zircon-type YAsO4 (I41/amd), (110) surface, 10.0 Å film by HSE06@PBE => electron affinity 3.37 eV
Mo3Ru3Co (R3m), (11-20) surface, 5.4 Å film by PBEsol => density of states within about 0.2 eV of the Fermi level 1.243 states/eV per atom, spin polarisation near the Fermi level -10.39 %, largest spin moment on one atom 0.959 μB
PbSn₃Ge₄Si₄ (P1) by PET-MAD-S 1.6 (machine-learned potential) => transverse speed of sound in a polycrystal 2.443 km/s, elastic Debye temperature 274.0 K
MoTiSi₂ (P2₁/m) by PET-OMat-S (machine-learned potential) (remark: doubtful: it relaxed to a cell whose proportions differ from the given one's by over 8%; without LO-TO splitting) => highest zone-center phonon 434 cm-1
(100)-oriented VTiO₄ surface (P4̄2₁m), 9.1 Å slab by r2SCAN+D3(BJ)-ATM => electron affinity 5.45 eV
SnSi₂C₃ (Imm2), substitutional N impurity at the C site (N_C) (4-fold site), 1 in every 15 substituted by PBE => lattice constant a 3.217 Å, lattice constant b 9.732 Å, lattice constant c 4.642 Å, mean distance from the doped site to its 2 nearest neighbours 1.842 Å, change in volume per atom -0.630 %
Hf₂SSe₂Te (P3m1), neutral S-on-Se antisite (S_Se) (site 1 of 2), supercell size: 24 atoms by r2SCAN+D3(BJ) => mean outward shift of the defect site's first shell of neighbours -0.023 Å, largest shift of a host atom 0.023 Å
rock-salt scandium nitride, substitutional C impurity at the N site (C_N), 1 in every 16 substituted by PBE (remark: doubtful: the moment doesn't fit the electron count, so bands are partly filled on this k-mesh) => net spin moment of the cell 0.778 μB, largest spin moment on one atom 0.195 μB
Mo₃WS₆Se₂ (Cm), neutral Mo vacancy (V_Mo) (site 1 of 3), pure-element reservoirs, 24-atom supercell by r2SCAN+D3(BJ) => formation energy 6.05 eV
(100)-oriented orthorhombic perovskite strontium hafnate surface (Pnma), 11.6 Å slab by r2SCAN+D3(BJ)-ATM => ionization potential 6.08 eV
(001)-oriented rutile-type iridium oxide surface, 9.5 Å slab by PBE (remark: doubtful: it includes the strain energy of another functional's geometry) => surface energy 2.39 J/m2
In2AlGaSb4 (Pm) by MS2 (remark: doubtful: it includes the strain energy of another functional's geometry) => formation energy -0.12 eV/atom
AlInGa2O6 (R3) by PBEsol => volume 10.1 Å³/atom
(100)-oriented beta-GaAlO₃ surface, 5.9 Å slab by HSE06@PBE => theoretical band gap 4.70 eV [measured: GaAlO3 (alloy, R-3c): band gap = 6.45 eV (film, XPS energy-loss onset)]
Al₂NbTi₄C₃ (R3m) by PBEsol => density of states within about 0.4 eV of the Fermi level 0.352 states/eV per atom
SnMg₂SiN₄ (Ama2), neutral Si-on-Sn antisite (Si_Sn), pure-element reservoirs, 32-atom supercell by PET-MAD-S 1.6 (machine-learned potential) => formation energy -2.56 eV